Simulation summary

magnesium aluminium oxide spinel (space group Fd3̄m), biaxially strained by -1% in the (110) plane | DFT-PBEsol (remark: without LO-TO splitting) | highest optical phonon frequency at Γ: 758 cm-1 [experiment: unstrained MgAl2O4 (cubic spinel, Fd-3m): highest zone-centre phonon 768 cm⁻¹ (single crystal, confocal Raman)]